Simulation summary

Calculations on KSn2Br5 in I4/mcm (on the lattice of KSn2I5) with HSE06@PBE yield a calculated smallest direct gap of 3.425 eV.
With DFT (PBE), we obtain for Nb3Te4 in P6_3/m, hexagonal (+1.5% biaxial strain in the (0001) plane) an electronic DOS in a window of about ±0.4 eV centered on the Fermi energy of 0.427 states/eV per atom, an E(ε) − E(0) of 2.410 meV/atom and an average in-plane stress (tensile positive) of 1.257 GPa.
With DFT (PBEsol), we obtain for C3K2La2O12Si in Pm, monoclinic a shortest C nearest-neighbour distance of 1.274 angstrom and a longest C–X distance (X = first-shell neighbor) of 1.306 angstrom.
With B3LYP, we obtain for rock-salt RbF in Fm-3m a calculated VBM–CBM gap of 7.7 eV. When it is measured, the optical gap is 9.5 eV (lowest absorption peak).